formula  symmetry  case  measured  functional  remark  result
Y5Pb3  P63/mcm  ε_biax = +1% in the (10-10) plane  -  DFT-PBEsol  -  atomic volume 29 Å³ per atom
MoP  P-6m2  -1.2% biaxial strain in the (0001) plane  unstrained MoP (P-6m2): highest zone-centre phonon = 409 cm⁻¹ (single crystal, Raman at room temperature)  PET-OMat-S (machine-learned potential)  without LO-TO splitting  highest-frequency Γ mode without LO–TO splitting 405 cm⁻¹
Ge2Si  Pmn21  uniaxial strain ∥ [001]: -4.5%, transverse dimensions constant  -  DFT (LDA)  -  average nearest-neighbor distance 2.355 Å; minimum distance from Ge to its nearest neighbors 2.345 Å; maximum distance from Ge to its first-shell neighbors 2.398 Å
Ti4CrAlN2  P-6m2  uniaxially strained by +1% along [0001]  -  WC  -  D(E) averaged from about 0.2 eV below to about 0.2 eV above E_F 0.648 states/eV per atom; spin polarization near the Fermi level 1.03 %; max. atomic spin moment m_s 2.484 μ_B
δ-TiCu  P4/mmm  uniaxially strained by +1.2% along [100]  -  DFT-r2SCAN  -  D(E) averaged from about 0.2 eV below to about 0.2 eV above E_F 1.146 states/eV per atom; ⟨v_F⟩ 3.988 10⁵ m/s; strain-induced change in total energy -1.277 meV/atom; axial stress under uniaxial loading (tensile positive) -1.377 GPa
AlB3N2P2  P3m1  -  -  DFT-PBE  -  hole effective mass (harmonic mean over directions) 0.388 m0
YSc2GaN4  R-3m  -  -  MACE-MPA-0 (machine-learned potential)  -  bulk modulus B_0 180 GPa
NaCl-type SrSe  -  -  smallest direct gap = 4.47 eV (NaCl type, single crystal, 2 K, direct gap at X point)  DFT-PBE  -  calculated lowest direct band-gap energy E_dir 2.847 eV
BiNbSe4  Cmmm  -  -  DFT-PBEsol  -  electronic DOS g(E_F) 0.267 states/eV per atom
ZrVMoSi6  P2  ε_biax = -0.8% in the (001) plane  -  DFT-PBEsol  -  unit cell dimension a 4.662 Å; lattice parameter b 6.446 Å; c 4.728 Å; density 5.431 g cm⁻³; average nearest-neighbor distance 2.503 Å; minimum distance from Mo to its nearest neighbors 2.521 Å
cubic CeO2  -  -  shear modulus = 82.7 GPa (cubic fluorite, ceramic, ultrasonic shear sound speed and XRD density), Young's modulus = 215 GPa (polycrystal, nanoindentation), C11 = 403 GPa (Brillouin scattering), C12 = 105 GPa (fluorite, single crystal, 298 K), C44 = 60 GPa (Brillouin scattering), Poisson's ratio = 0.3 (fluorite)  SevenNet-l3i5 (machine-learned potential)  -  VRH shear modulus G 66.45 GPa; E_VRH 176.6 GPa; C11 318.5 GPa; C12 98.55 GPa; C44 46.85 GPa; ν_VRH 0.329
BaSrGa8  C2/m  uniaxially strained by -2% along [100]  -  DFT-PBE  -  calculated band gap 0.0 eV
defect chalcopyrite ZnAl2Se4  -  -  -  PET-OMat-S (machine-learned potential)  without LO-TO splitting  highest-frequency Γ mode without LO–TO splitting 360 cm⁻¹
bcc Ta  -  uniaxially strained by +1.6% along [110]  -  MS2  -  D(E) averaged from about 0.2 eV below to about 0.2 eV above E_F 1.345 states/eV per atom; ⟨v_F⟩ 5.893 10⁵ m/s
In2Ga2As3F3  R3  constrained to the In2Ga2P3F3 lattice  -  DFT-PBE  -  D(E) averaged from about 0.2 eV below to about 0.2 eV above E_F 0.200 states/eV per atom
Li2PbSrH6  P4/mmm  -  -  DFT-PBE  doubtful  hole effective mass (harmonic mean over directions) 0.506 m0